Compound, Symmetry, Case, Functional, Remark, Volume per atom [Å^3/atom], observed
magnesium zinc oxide (MgZn5O6), P3m1, -1% uniaxial strain along [1-100], r²SCAN, -, 11.8, -
ScFe3Pt3P4, Amm2, spins ferromagnetic, PBE, -, 13.5, -
gallium aluminum phosphide (GaAl4P5), Cm, -2% biaxial strain in the (001) plane, PET-OMAD-S+D3(BJ) (machine-learned potential), -, 19.4, -
cadmium zinc nitride (Cd2ZnN2), I4/mmm, -, PBE, -, 15.1, -
GeSi3O8, Cmmm, -0.8% biaxial strain in the (001) plane, PBEsol, -, 8.1, -
rock-salt lead(II) selenide, -, -, PBEsol, -, 28.4, volume = 28.71 Å³/atom (diffraction)
lead iron manganese oxide (PbFe3Mn4O12), R-3, -, PBE+U, -, 10.8, -
Ti3CN2, C2/m, -3% biaxial strain in the (001) plane, PBEsol, -, 9.1, -
intermetallic RhCu, Cmmm, at 12 GPa, PET-OMAD-S (machine-learned potential), -, 12.1, -
Cu3Bi3Sn2, P4mm, -, PBE, -, 23.1, -
AlSc2Ga3N6, P3m1, -1% uniaxial strain along [0001], PBEsol, -, 9.8, -
chromium titanium nitride (CrTiN2), P4/mmm, -2% uniaxial strain along [001], PET-OMat-S (machine-learned potential), -, 9.1, -
magnesiochromite (magnesium chromite), -, -, PBEsol, not the ground state, 10.3, volume = 10.33 Å³/atom (diffraction)
SiO2, P212121, +0.75% biaxial strain in the (100) plane, PET-OMAD-S (machine-learned potential), -, 15.2, unstrained SiO2 (P212121): volume = 15.57 Å³/atom (diffraction)
Mn, Im-3m, -, MEAM (force field), not the ground state, 12.5, Mn (I-43m): volume = 12.20 Å³/atom (diffraction)
CdZnSeTe, P3m1, -0.5% biaxial strain in the (0001) plane, PBEsol, -, 27.9, -